{"compound": "SrV10O15", "space_group": "Cmce", "system": "+3% uniaxial strain along [010], other dimensions held", "method": "HSE06", "remark": "doubtful", "largest atomic spin magnetic moment [Bohr magnetons]": 1.847}
{"compound": "Sr2RhCdN", "space_group": "P4/mmm", "system": "fixed Sr2RhZnN cell", "method": "MACE-MPA-0 (machine-learned potential)", "elastic modulus C44 [GPa]": 27.39, "Poisson's ratio (Hill)": 0.294, "vL (polycrystal) [km/s]": 3.970, "transverse acoustic velocity vT in polycrystalline form [km/s]": 2.144, "Debye temperature ΘD from the average sound velocity [K]": 250.6}
{"compound": "GaAl2Bi3", "space_group": "P3m1", "system": "fixed GaAl2Sb3 cell", "method": "PBEsol", "B0 [GPa]": 64}
{"compound": "Lu4Ge3", "space_group": "I-43d", "system": "at a pressure of 1.5 GPa", "method": "TM", "volume [Å³ per atom]": 21.5}
{"compound": "zinc silicate phase II", "system": "at a pressure of 2.5 GPa", "method": "HSE06", "theoretical minimum direct band gap [eV]": 4.817, "measured": "Zn2SiO4 (willemite, R-3) at ambient pressure: band gap = 5.4 eV"}
{"compound": "W2RuNi", "space_group": "P4/mmm", "method": "SCAN", "volume [Å³ per atom]": 13.7}
{"compound": "SrCuSCl", "space_group": "P4/nmm", "method": "r²SCAN", "mh* (harmonic average over directions) [mₑ]": 1.802}
{"compound": "MgNbPt2", "space_group": "P4/mmm", "method": "LDA", "remark": "doubtful", "Fermi velocity averaged over the Fermi surface [10⁵ m/s]": 5.728}
{"compound": "Mn2B3", "space_group": "Cmcm", "system": "no spin", "method": "PBEsol", "average DOS within approximately ±0.2 eV of the Fermi level [states/eV per atom]": 1.115, "energy referenced to the solution from a ferromagnetic initial guess [meV per Mn atom]": 157.6}
{"compound": "Fe7InN2", "space_group": "Fm-3m", "system": "+1.5% biaxial strain in the (001) plane", "method": "MS-PBEl", "average DOS within approximately ±0.2 eV of the Fermi level [states/eV per atom]": 0.567, "near-EF spin polarization [%]": -46.08, "largest atomic spin magnetic moment [Bohr magnetons]": 3.134}
{"compound": "TaNiGa", "space_group": "P-62m", "method": "SevenNet-l3i5 (machine-learned potential)", "remark": "doubtful: it relaxed to a cell whose proportions differ from the given one's by over 8%", "volume [Å³ per atom]": 14.4}
{"compound": "USbSe", "space_group": "P4/nmm", "method": "PBEsol", "mass density [g cm⁻³]": 10.31, "average nearest-neighbour interatomic distance [Å]": 2.879, "lattice parameter a [Å]": 4.097, "lattice constant c [Å]": 8.422, "mean distance d_avg of the 8 nearest atoms from the Sb site [Å]": 3.066, "measured": "a = 4.173, c = 8.681 Å (diffraction)"}